Simulation summary

Crystal, Space group, System, Method, Volume [Å³ per atom], experimental value
triclinic C10H6Se2, P-1, under biaxial strain of -1% in the (001) plane, r2SCAN+D3(BJ), 11.4, "unstrained C10H6Se2 (P-1): volume 12.25 Å³/atom (298 K, diffraction)"